First-principles data

Au7Ag5 (C2/m); vdW-DF2; density of states within about 0.4 eV of the Fermi energy: 0.263 states/eV per atom
Mg5Bi (10-10) (R32), 4.8 Å thick layer; PBEsol (remark: doubtful); density of states within about 0.2 eV of the Fermi energy: 0.387 states/eV per atom
calcium orthostannate (Pbam), Ir replacing Sn, site fraction 1/4; LDA; net magnetic moment of the simulation cell (spin only): 0.998 Bohr magnetons; maximum local spin moment: 0.628 Bohr magnetons
cadmium telluride (001) (Pbca), 8.0 Å thick layer; r2SCAN; electron affinity χ: 3.7 eV; vs observed: CdTe (F-43m): electron affinity 4.28 eV
ZrW2MoN2 (110) (P4mm), 4.3 Å thick layer; HSE12+SOC (remark: doubtful); density of states within about 0.2 eV of the Fermi energy: 0.518 states/eV per atom
Sn3Ge2S2Se8 (P-3m1), Bi replacing S, site fraction 1/6; HSE06+D3(BJ) (remark: doubtful: it relaxed to a cell whose proportions differ from the given one's by over 8%); substitution energy E_sub: 2.5 eV
Hf4ZnInC2 (P-6m2), (11-20) surface, 6.5 Å film; PBEsol; vacuum work function: 3.4 eV
Y2PdIn8 (P4/mmm), Ag replacing In (site 1 of 3), site fraction 1/24; SG4; density of states within about 0.4 eV of the Fermi energy: 0.375 states/eV per atom
Mn2AlO6, (10-10)-oriented film, about 8 Å thick, orientation given in the ordered crystal's axes, with chromium in place of the outermost manganese; HSE06 (remark: doubtful); maximum local spin moment: 2.688 Bohr magnetons
calcium tungsten oxide (010) (P2/c), 17.3 Å thick layer; HSE12+SOC; calculated band gap: 5.7 eV
Ba3SrTa2O9 (P-3m1), Ge replacing Ta, site fraction 1/4; TASK; calculated widest gap in the density of states around EF: 4.457 eV; calculated HOMO-LUMO gap: 0.000 eV
NbPt2S3Te3 (Cm); HSE06 (remark: doubtful: it includes the strain energy of another functional's geometry); E_form: -0.4 eV/atom
YAlGe (I4/mmm), Ga replacing Al, site fraction 1/10; r2SCAN; substitution energy E_sub: 0.2 eV
silver(I) arsenate (P-43n), Ta replacing As, site fraction 1/4; r2SCAN; substitution energy E_sub: -4.6 eV
CsAgSe4 (010) (P2_12_12_1), 8.9 Å thick layer; HSE06 (remark: doubtful: the cell's symmetry or starting geometry may have kept it from a lower structure); E_vac − E_VBM: 4.7 eV
Ta4Mo3 (R3m), W replacing Mo (next to 1 Mo and 7 Ta), site fraction 1/12; BLYP (remark: doubtful: it includes the strain energy of another functional's geometry); substitution energy E_sub: 0.1 eV